Calculated properties

1. lithium chromium sulfide LiCrS2 (space group Pnnm, No. 58): r2SCAN+rVV10 volume 14.8 Å³ per atom; vs expt.: LiCrS2 (P-3m1): volume = 15.57 Å³/atom (diffraction)
2. barium germanide Ba2Ge (space group Pnma, No. 62): DFT (r2SCAN) volume 39.0 Å³ per atom; vs expt.: volume = 38.42 Å³/atom (diffraction)
3. thorium phosphide Th3P4 (space group I-43d, No. 220): DFT (r2SCAN) volume 23.3 Å³ per atom; vs expt.: volume = 22.72 Å³/atom (diffraction)
4. LuZrAl2 intermetallic (space group R3m, No. 160): DFT (r2SCAN) volume 20.2 Å³ per atom
5. NaAg(OH)2 (space group C2/m, No. 12): hybrid DFT (HSE06) volume 11.4 Å³ per atom
6. magnesium cadmium selenide MgCdSe2 (space group Pmc21, No. 26): r2SCANh volume 27.4 Å³ per atom
7. MgP2O6 (space group C222, No. 21): hybrid DFT (HSE06) volume 14.4 Å³ per atom
8. Ba2Pt4CuSn intermetallic (space group I-42m, No. 121): DFT (r2SCAN) volume 22.9 Å³ per atom
9. lutetium copper oxide Lu3CuO5 (space group R3m, No. 160): DFT (r2SCAN) volume 13.8 Å³ per atom
10. TaI5 (space group P63/mmc): optB86b-vdW volume 46.8 Å³ per atom
11. Y2MgFeO6 (space group P21/c): r2SCAN+U volume 11.1 Å³ per atom
12. TmMg3TlPb3 (space group R-3m): DFT (r2SCAN) volume 26.1 Å³ per atom
13. RbReN3Cl5 (space group Immm, No. 71): r2SCAN+rVV10 volume 26.0 Å³ per atom
14. calcium tantalum fluoride CaTaF7 (space group Imm2, No. 44): hybrid DFT (HSE06) volume 15.7 Å³ per atom
15. potassium magnesium antimonide KMgSb (space group P4/nmm, No. 129): r2SCAN+rVV10 volume 31.4 Å³ per atom; vs expt.: volume = 31.65 Å³/atom (diffraction)
16. platinum rhodium oxide PtRh2O4 (space group P42/mmc, No. 131): DFT (r2SCAN) volume 12.2 Å³ per atom